With DFT (r2SCAN), we obtain for CsB(OH)4·2H2O [P21212, no. 18] (without spin polarization) a volume of 9.7 Å³/atom.
Calculations on Ba2BeCl6 [Fm-3m, no. 225] with r2SCAN+rVV10 yield a volume of 23.2 Å³/atom.
With r2SCAN+rVV10, we obtain for Ba2CaCu2AuO7 [Pmmm, no. 47] a volume of 13.5 Å³/atom.
Calculations on antimony triiodide [Cc, no. 9] with r2SCAN+rVV10 yield a volume of 42.2 Å³/atom. As measured, SbI3 (R-3) has a volume of 42.20 Å³/atom (diffraction).
With rev-vdW-DF2, we obtain for GaGe2Br4F3 [P-6m2, no. 187] a volume of 24.4 Å³/atom.
With r2SCAN+rVV10, we obtain for antimony(III) oxide [Cc, no. 9] a volume of 16.3 Å³/atom. When Sb2O3 (Fd-3m) is measured, the volume is 17.10 Å³/atom (diffraction).
Calculations on NaLuSe2 [R-3m, no. 166] with r2SCAN+rVV10 yield a volume of 24.1 Å³/atom.
With DFT (r2SCAN), we obtain for niobium metal a volume of 18.0 Å³/atom. When Nb (Im-3m) is measured, the volume is 17.98 Å³/atom (diffraction).
Calculations on TiNbMo [I4mm] with DFT (r2SCAN) yield a volume of 16.7 Å³/atom.
With DFT (r2SCAN), we obtain for PtInAl [Cmce] a volume of 19.0 Å³/atom.
With DFT (r2SCAN), we obtain for VPd2 [Immm, no. 71] a volume of 14.4 Å³/atom. In the lab, VPd2 (Immm) shows a volume of 14.18 Å³/atom (diffraction).
Calculations on RbIr4P3 [P4/mmm] with DFT (r2SCAN) yield a volume of 18.4 Å³/atom.